Calculated properties

At the r2SCAN level, cubic YPd2In [Fm-3m] (lattice fixed to that of YAu2In) shows a DOS near E_F (about ±0.2 eV) of 0.494 states/eV per atom and a mean Fermi velocity ⟨v_F⟩ of 7.051 10⁵ m/s. At the r2SCAN level, WMoBSi [P3m1] (on the lattice of WMoCSi) shows a DOS near E_F (about ±0.2 eV) of 0.722 states/eV per atom, a mean Fermi velocity ⟨v_F⟩ of 3.482 10⁵ m/s, a free-carrier plasma energy averaged over all directions of 5.015 eV, an in-plane Drude plasma frequency of 4.582 eV, an ω_p ∥ c of 5.786 eV and a ρ × λ (directional average) of 8.158 10⁻¹⁶ Ω m². According to PBEsol, rhombohedral NaTiO2 [R-3m] (lattice fixed to that of NaScO2) has a DOS near E_F (about ±0.2 eV) of 0.374 states/eV per atom, a mean Fermi velocity ⟨v_F⟩ of 1.620 10⁵ m/s, a spin polarization ratio near the Fermi energy of 91.00 % and a highest spin moment of any atom of 0.836 μB. At the PBEsol level, face-centered cubic Rh shows a DOS near E_F (about ±0.2 eV) of 1.271 states/eV per atom, a mean Fermi velocity ⟨v_F⟩ of 6.199 10⁵ m/s, a G_H of 175.1 GPa, an E_VRH of 439.0 GPa, an elastic stiffness constant C11 of 471.3 GPa and an elastic stiffness constant C12 of 210.0 GPa. Experimentally, it has a shear modulus of 148.9 GPa (polycrystal, 293 K), a Young's modulus of 379.06 GPa (fcc), a C11 of 412.6 GPa (single crystal, 300 K) and a C12 of 193.5 GPa (single crystal, 300 K). At the revTPSS level, tetragonal TaRuN [P4/nmm] shows a DOS near E_F (about ±0.2 eV) of 0.650 states/eV per atom. According to PBEsol, cubic Ag2ZnGe [F-43m] (lattice fixed to that of Li2ZnGe) has a DOS near E_F (about ±0.2 eV) of 0.401 states/eV per atom, a mean Fermi velocity ⟨v_F⟩ of 7.211 10⁵ m/s, an elastic stiffness constant C11 of 173.4 GPa, an elastic stiffness constant C12 of 240.1 GPa and an elastic stiffness constant C44 of 32.90 GPa. At the PBEsol level, B2 RuAl [Pm-3m] shows a DOS near E_F (about ±0.2 eV) of 0.789 states/eV per atom, a mean Fermi velocity ⟨v_F⟩ of 5.598 10⁵ m/s, a free-carrier plasma energy averaged over all directions of 7.845 eV and a ρ × λ (directional average) of 5.556 10⁻¹⁶ Ω m². At the r2SCAN+rVV10 level, Ru2Cu [P-3m1] (on the lattice of Ru2Ir) shows a DOS near E_F (about ±0.2 eV) of 1.138 states/eV per atom and a mean Fermi velocity ⟨v_F⟩ of 3.979 10⁵ m/s. According to r2SCAN, B2 CaCd [Pm-3m] has a DOS near E_F (about ±0.2 eV) of 0.654 states/eV per atom, a G_H of 21.25 GPa, an E_VRH of 52.85 GPa, an elastic stiffness constant C11 of 49.98 GPa, an elastic stiffness constant C12 of 26.49 GPa and an elastic stiffness constant C44 of 31.60 GPa. According to PBEsol, Au [Fm-3m] (at 8 GPa) has a DOS near E_F (about ±0.2 eV) of 0.276 states/eV per atom, a mean Fermi velocity ⟨v_F⟩ of 13.55 10⁵ m/s, a free-carrier plasma energy averaged over all directions of 9.123 eV and a ρ × λ (directional average) of 8.136 10⁻¹⁶ Ω m². Experimentally, Au (Fm-3m) at ambient pressure has a plasma energy of 8.45 eV (Drude fit to optical data). At the PBEsol level, cubic HfAu2Ga [Fm-3m] shows a DOS near E_F (about ±0.2 eV) of 0.347 states/eV per atom, a mean Fermi velocity ⟨v_F⟩ of 7.974 10⁵ m/s, an elastic stiffness constant C11 of 148.4 GPa, an elastic stiffness constant C12 of 152.3 GPa and an elastic stiffness constant C44 of 35.98 GPa. At the MS2 level, alpha-Hf (P = 6 GPa) shows a DOS near E_F (about ±0.2 eV) of 0.720 states/eV per atom and a mean Fermi velocity ⟨v_F⟩ of 3.827 10⁵ m/s. According to PBEsol, β-CoAl (under uniaxial strain of +1.5% in the [110] direction) has a DOS near E_F (about ±0.2 eV) of 0.414 states/eV per atom, a free-carrier plasma energy averaged over all directions of 4.008 eV, a ρ × λ (directional average) of 17.17 10⁻¹⁶ Ω m², a strain energy per atom of 2.557 meV per atom and a tension-positive uniaxial stress of 4.764 GPa. According to PBEsol, Hf2NbCN2 [P3m1] has a DOS near E_F (about ±0.2 eV) of 0.292 states/eV per atom, a G_H of 183.3 GPa, an E_VRH of 452.2 GPa, an elastic stiffness constant C11 of 515.5 GPa, an elastic stiffness constant C12 of 143.5 GPa and an elastic stiffness constant C13 of 187.2 GPa. According to LDA, K [Fm-3m] has a DOS near E_F (about ±0.2 eV) of 0.731 states/eV per atom, a mean Fermi velocity ⟨v_F⟩ of 8.073 10⁵ m/s and an energy relative to bcc of 2.24 meV per atom. At the AM05 level, C15 ZrW2 shows a DOS near E_F (about ±0.2 eV) of 0.463 states/eV per atom.